DFT results

With r2SCAN+U, we obtain for Ti3CuBa4O12 (C2/m, #12) a V/N of 13 Å³/atom. Calculations on cadmium phosphorus triselenide (C2/c, #15) with r2SCAN+rVV10 yield a V/N of 26 Å³/atom. Calculations on YLaO2 (C2/m, #12) with DFT-r2SCAN yield a V/N of 18 Å³/atom. Calculations on nickel germanate (Imma, #74) with r2SCAN+U yield a V/N of 10 Å³/atom. With r2SCAN+rVV10, we obtain for LaB3N4 (P-62c, #190) a V/N of 9 Å³/atom. With r2SCAN+rVV10, we obtain for ZrSeS (P3m1) a V/N of 24 Å³/atom. Experimentally, SnHf (P213) has a volume of 21.88 Å³/atom (diffraction). Calculations on SnHf (P213, #198) with DFT-r2SCAN yield a V/N of 22 Å³/atom. Calculations on Mg4In5 (Cmmm) with r2SCAN+rVV10 yield a V/N of 23 Å³/atom.